cubic FeNi (Pm$\bar{3}$m) by revTPSS -> net magnetic moment μ 1.8 μ_B/atom [observed: FeNi (alloy, Fm-3m): saturation moment per atom 1.64 μB (magnetic induction)]
triclinic Cl$_{7}$FeTe (P1), P = 2 GPa by r2SCAN+D3(BJ) -> net magnetic moment μ 0.6 μ_B/atom
USbSe (P4/nmm) by PBEsol+SOC -> net magnetic moment μ 0.7 μ_B/atom [observed: saturation moment per atom 0.56 μB (5 K, spontaneous moment from easy-axis magnetisation)]
tetragonal Cu$_{9}$FeTi$_{2}$ (P4/mmm), lattice fixed to that of Ti$_{2}$FeNi$_{9}$ by DFT (PBEsol) (remark: doubtful) -> net magnetic moment μ 0.2 μ_B/atom
TiMnFePt (Pmmm) by r2SCAN+SOC (remark: doubtful) -> net magnetic moment μ 1.2 μ_B/atom
cubic CrFe$_{3}$Te$_{4}$ (P$\bar{4}$3m) by OFR2 (remark: doubtful) -> net magnetic moment μ 0.8 μ_B/atom
triclinic C$_{12}$H$_{14}$MnN$_{4}$O$_{14}$ (P$\bar{1}$) by rVV10 -> net magnetic moment μ 0.1 μ_B/atom
tetragonal Fe$_{2}$Si (P4/mmm), alternating spin-up and spin-down (110) planes by r2SCAN meta-GGA -> net magnetic moment μ 0.0 μ_B/atom
tetragonal Na$_{3}$NiO$_{2}$ (P4$_{2}$/mnm), ferromagnetic configuration by DFT (PBEsol) -> net magnetic moment μ 0.2 μ_B/atom
tetragonal Al$_{4}$GdIn$_{2}$Y (P4/mmm) by HSE12s -> net magnetic moment μ 0.9 μ_B/atom
hexagonal AlIrU (P$\bar{6}$2m) by optPBE-vdW -> net magnetic moment μ 0.6 μ_B/atom [observed: net moment 0.32 μB/atom (at a low temperature, by magnetisation measurements, on a single crystal)]
tetragonal MnNbNi$_{2}$ (I4/mmm), lattice fixed to that of MoMnNi$_{2}$ by r2SCAN+rVV10 -> net magnetic moment μ 0.7 μ_B/atom
tetragonal Co$_{3}$FeMnNi$_{3}$ (P4mm) by optB88-vdW -> net magnetic moment μ 1.3 μ_B/atom
hexagonal MoS$_{6}$V$_{2}$ (P$\bar{6}$m2) by r2SCAN+rVV10 -> net magnetic moment μ 0.2 μ_B/atom
hexagonal As$_{2}$Mg$_{6}$Mn (P$\bar{6}$2m), P$\bar{6}$2m-type order, 50% pairs of dissimilar atoms by r2SCAN meta-GGA -> net magnetic moment μ 0.5 μ_B/atom
K6Fe2O5 (Cm), +1.6% uniaxial strain along [001] by PBEsol0 -> net magnetic moment μ 0.0 μ_B/atom
tetragonal MnPb$_{3}$Ru$_{4}$ (I4/mmm), biaxially strained by +0.8% in the (001) plane by HISS -> net magnetic moment μ 0.0 μ_B/atom
anti-ThCr2Si2-type BiEr$_{2}$O$_{2}$ (I4/mmm), P = 2.5 GPa by DFT (PBEsol) -> net magnetic moment μ 1.1 μ_B/atom
rhombohedral Cr$_{3}$Cu$_{2}$SbSe$_{8}$ (R$\bar{3}$m), 120-degree spin ordering by WC -> net magnetic moment μ 0.0 μ_B/atom
AuCuFe2O4 (P-6m2), +1.2% biaxial strain in the (0001) plane by DFT-LDA -> net magnetic moment μ 1.0 μ_B/atom
orthorhombic Ag$_{5}$Ni$_{3}$ (Cmmm), alternating spin-up and spin-down (100) planes by MS-PBEl (remark: doubtful) -> net magnetic moment μ 0.0 μ_B/atom
tetragonal Fe$_{6}$Ir$_{2}$PdPt (P4mm) by DFT-LDA (remark: not the ground state) -> net magnetic moment μ 1.4 μ_B/atom
tetragonal Ag$_{6}$InV (P4/mmm) by DFT-LDA (remark: not the ground state) -> net magnetic moment μ 0.4 μ_B/atom
TiV3O8 (Pm), +2.4% shear strain between [100] and [010] by DFT (PBEsol) -> net magnetic moment μ 0.2 μ_B/atom